r²SCAN+D3(BJ) predicts that Se2 Si1 [#72] (at 2 GPa) has an average volume per atom of 25.1 A^3/atom. Experiment gives Se2 Si1 (Ibam) at ambient pressure a volume of 28.25 Å³/atom (diffraction).
optPBE-vdW gives Al1 Cu2 Rh1 [#25] (-3% biaxial strain in the (001) plane) an average volume per atom of 13.0 A^3/atom.
GGA-PBEsol gives Mg1 O3 Zn2 [#119] (+2% biaxial strain in the (110) plane) a total energy per atom referenced to zero strain of 2.604 meV/atom and a mean in-plane stress (negative in compression) of 1.767 GPa.
MGGAC gives Np1 Sn3 [#123] (+0.5% biaxial strain in the (100) plane) a total magnetic moment per atom of 0.00 μ_B/atom.
r²SCAN predicts that Fe5 Ga2 Si1 [#139] (remark: doubtful: it includes the strain energy of another functional's geometry) has an enthalpy of formation of 0.05 eV per atom.
HSE predicts that Bi1 Br6 Cs2 In1 [#225] has an average volume per atom of 42.2 A^3/atom.
MS-B86bl gives Hg2 Po1 Te1 [#123] (+2% uniaxial strain along [110]) an electronic density of states near the Fermi level (within about 0.2 eV) of 0.582 states/eV per atom, a ⟨v_F⟩ of 8.318 10⁵ m/s, a total energy per atom referenced to zero strain of 2.889 meV/atom and a uniaxial stress (+ tensile, − compressive) of 1.433 GPa.
HSE gives Nb1 O4 Rb3 [#121] (+4.5% biaxial strain in the (100) plane, other dimensions held) a ⟨d_NN⟩ of 2.251 Å, a shortest center-to-vertex distance in the Rb coordination polyhedron of 2.865 Å and a d_max from Rb to its first coordination shell of 2.992 Å.
optB88-vdW predicts that C8H32B6CrO2 [P21/c] (at 3 GPa) (remark: not the ground state; doubtful: the run may have ended in a false, metastable or unconverged electronic or spin state) has a total magnetic moment per atom of 0.04 μ_B/atom.
GGA-PBEsol gives Al1 As1 In2 P2 [#139] (remark: without LO-TO splitting) an ω_max(Γ) of 236 cm-1.
PBEsol+D3(BJ) gives Hg2 Se1 Te2 Zn1 [#156] an average volume per atom of 29.2 A^3/atom.
PET-OMat-S (machine-learned potential) predicts that Os4 Pt5 [#139] has an elastic constant C44 of 161.7 GPa, a ν_H of 0.300, a longitudinal sound speed in the polycrystalline material of 4.631 km s⁻¹, an aggregate shear-wave velocity V_S of 2.475 km s⁻¹ and a Debye temperature from elastic wave velocities of 333.2 K.